First-principles data

We ran PBEsol on the Fe-Co-Ga compound FeCo$_2$Ga in P4/mmm, No. 123 and found that its magnetic moment is 1.21 Bohr magnetons per atom. In experiments on FeCo2Ga (Heusler), the saturation moment per atom is 1.26 μB.

We ran vdW-DF on Ni3Li in I4/mmm and found that its magnetic moment is 0.31 Bohr magnetons per atom.

When the lithium chromium sulfide LiCrS$_2$ in C2/m, No. 12 (at 6 GPa) is calculated with mBJ, the magnetic moment is 0.00 Bohr magnetons per atom.

When the Pt-Ni compound Pt$_3$Ni in P4/mmm, No. 123 (+0.8% uniaxial strain along [001]) is calculated with vdW-DF-C09, the magnetic moment is 0.31 Bohr magnetons per atom.

We ran WC on UPS in P4/nmm and found that its magnetic moment is 0.65 Bohr magnetons per atom. Experiment gives it a saturation moment per atom of 0.3433 μB (single crystal, 20 K, vibrating-sample magnetometry).

We ran PBEsol on CsCl-type CoSi and found that its magnetic moment is 0.24 Bohr magnetons per atom.

When the Co-Au-Ni-In compound CoAu$_2$NiIn in P3m1, No. 156 is calculated with r2SCAN, the magnetic moment is 0.46 Bohr magnetons per atom.

We ran vdW-DF-cx on cubic Sr$_2$NiWO$_6$ in Fm$\bar{3}$m, No. 225 and found that its magnetic moment is 0.20 Bohr magnetons per atom.

We ran vdW-DF-C09 on the Ir-Mn compound Ir$_4$Mn in C2/m, No. 12 and found that its magnetic moment is 0.00 Bohr magnetons per atom.

When the strontium vanadium aluminum sulfide SrVAlS$_4$ in P4/nbm, No. 125 is calculated with PBEsol, the magnetic moment is 0.29 Bohr magnetons per atom.

We ran optB88-vdW+U+SOC on NdPt$_2$SiGe in I4mm, No. 107 and found that its magnetic moment is 0.61 Bohr magnetons per atom.

When the lithium cerium ruthenium oxide LiCe$_2$RuO$_6$ in C2/m, No. 12 is calculated with TASK, the magnetic moment is 0.10 Bohr magnetons per atom.

We ran PBEsol on the zinc manganese titanium oxide ZnMn$_2$TiO$_6$ in R3, No. 146 (-1.5% biaxial strain in the (0001) plane) and found that its magnetic moment is 0.20 Bohr magnetons per atom.

When KVS$_2$O$_8$ in C2/m, No. 12 is calculated with SCAN, the magnetic moment is 0.17 Bohr magnetons per atom.

When NiOF3 in C2/m (-2.4% uniaxial strain along [010]) is calculated with rVV10, the magnetic moment is 0.40 Bohr magnetons per atom.

When the Cr-Co compound Cr$_3$Co in Pm$\bar{3}$n, No. 223 (-0.8% uniaxial strain along [001]) is calculated with HSEsol, the magnetic moment is 0.74 Bohr magnetons per atom.